{"compound": "Al4PAs3", "space_group": "Amm2", "system": "neutral Al vacancy (next to 3 As and 1 P), 64-atom cell", "method": "PBEsol", "theoretical largest energy gap near the Fermi level [eV]": 1.035, "theoretical highest occupied to lowest unoccupied eigenvalue gap [eV]": 0.000}
{"compound": "MgHgI4", "space_group": "P21/m", "system": "neutral I vacancy (site 3 of 4), 24-atom cell", "method": "PBE+D3", "theoretical largest energy gap near the Fermi level [eV]": 1.171, "theoretical highest occupied to lowest unoccupied eigenvalue gap [eV]": 0.000}
{"compound": "Sn3Ge2SiN8", "space_group": "C2/m", "system": "Ga(Sn) center (6-fold site), 1 in every 6 substituted", "method": "HSE03", "theoretical largest energy gap near the Fermi level [eV]": 1.808, "theoretical highest occupied to lowest unoccupied eigenvalue gap [eV]": 0.000, "net magnetic moment of the simulation cell (spin only) [μB]": 1, "highest spin magnetic moment among all atomic sites [μB]": 0.135}
{"compound": "Al3GaO6", "space_group": "R3", "system": "neutral Ga(Al) center (site 2 of 3), supercell size: 40 atoms", "method": "PBEsol", "theoretical largest energy gap near the Fermi level [eV]": 4.677, "theoretical highest occupied to lowest unoccupied eigenvalue gap [eV]": 4.677, "measured": "Al3GaO6 (alloy, R-3c): band gap 7.88 eV (film, XPS energy-loss onset)"}
{"compound": "Zn3Cd3S5Se", "space_group": "P3m1", "system": "neutral V(Cd) center (site 2 of 3), supercell size: 36 atoms", "method": "PBE+D3", "remark": "doubtful: the moment doesn't fit the electron count, so bands are partly filled on this k-mesh", "theoretical largest energy gap near the Fermi level [eV]": 1.388, "theoretical highest occupied to lowest unoccupied eigenvalue gap [eV]": 0.000}
{"compound": "BaSrTi2O6", "space_group": "I4mm", "system": "Ni substituting for Ti, 1 in 6", "method": "HSE06", "remark": "doubtful", "theoretical largest energy gap near the Fermi level [eV]": 0.991, "measured": "Ba0.5Sr0.5TiO3 (alloy, Pm-3m): optical gap 3.2 eV (film, spin-coated at 8000 rpm on Si(100), annealed 850 C, reflectance Tauc plot)"}
{"compound": "Al7GaAs4Sb4", "space_group": "Cm", "system": "Cd(Al) center (site 3 of 7), 14.3% Cd substitution", "method": "r²SCAN", "remark": "doubtful", "theoretical largest energy gap near the Fermi level [eV]": 0.298}
{"compound": "AgNa3S2", "space_group": "Ibam", "system": "neutral S(Ag) center, supercell size: 24 atoms", "method": "HSE06", "theoretical largest energy gap near the Fermi level [eV]": 2.005, "theoretical highest occupied to lowest unoccupied eigenvalue gap [eV]": 1.014, "net magnetic moment of the simulation cell (spin only) [μB]": 1, "highest spin magnetic moment among all atomic sites [μB]": 0.311}
{"compound": "AlGaInN3", "space_group": "Cm", "system": "Pb(In) center (site 2 of 2), 1 in every 6 substituted", "method": "PBE", "theoretical largest energy gap near the Fermi level [eV]": 0.660, "theoretical highest occupied to lowest unoccupied eigenvalue gap [eV]": 0.000}
{"compound": "SiC", "space_group": "R3m", "system": "B(Si) center, (111)-oriented, in-plane biaxial strain of +2%, 1 of 16 sites doped", "method": "PBE", "theoretical largest energy gap near the Fermi level [eV]": 1.167, "theoretical highest occupied to lowest unoccupied eigenvalue gap [eV]": 0.000, "measured": "undoped SiC (hexagonal, P63mc): band gap 3.0 eV (300 K)"}
{"compound": "rutile TiO2", "space_group": "P42/mnm", "system": "Ag substituting for Ti, 1 in 16", "method": "HSE06", "theoretical largest energy gap near the Fermi level [eV]": 1.517, "theoretical highest occupied to lowest unoccupied eigenvalue gap [eV]": 1.319, "net magnetic moment of the simulation cell (spin only) [μB]": 1, "highest spin magnetic moment among all atomic sites [μB]": 0.371, "measured": "undoped TiO2 (rutile, P42/mnm): band gap 3.02 eV (direct)"}
{"compound": "Gd2O2Se", "space_group": "P-3m1", "system": "F(O) center, 25% F substitution", "method": "HSE06+D3(BJ)", "theoretical largest energy gap near the Fermi level [eV]": 2.623, "theoretical highest occupied to lowest unoccupied eigenvalue gap [eV]": 0.208, "net magnetic moment of the simulation cell (spin only) [μB]": 27, "highest spin magnetic moment among all atomic sites [μB]": 6.841, "measured": "undoped Gd2O2Se (P-3m1): band gap 3.6 eV (powder)"}
{"compound": "Ge2Sb4SeTe7", "space_group": "P1", "system": "Cd substituting for Sb (site 3 of 4), 1 in 8", "method": "rVV10", "theoretical largest energy gap near the Fermi level [eV]": 0.227, "theoretical highest occupied to lowest unoccupied eigenvalue gap [eV]": 0.000}
{"compound": "beta-GaSe", "space_group": "P63/mmc", "method": "HSE06", "theoretical largest energy gap near the Fermi level [eV]": 1.729, "theoretical highest occupied to lowest unoccupied eigenvalue gap [eV]": 1.729, "measured": "band gap 2.0 eV"}
{"compound": "Al4ZnCdO8", "space_group": "F-43m", "system": "Ge(Al) center, 25% Ge substitution", "method": "WC", "theoretical largest energy gap near the Fermi level [eV]": 1.633, "theoretical highest occupied to lowest unoccupied eigenvalue gap [eV]": 0.000}
{"compound": "Zr2LaNaO6", "space_group": "Imm2", "system": "Br(O) center (site 2 of 3), 1 in every 18 substituted", "method": "AM05", "theoretical largest energy gap near the Fermi level [eV]": 3.334, "theoretical highest occupied to lowest unoccupied eigenvalue gap [eV]": 0.000}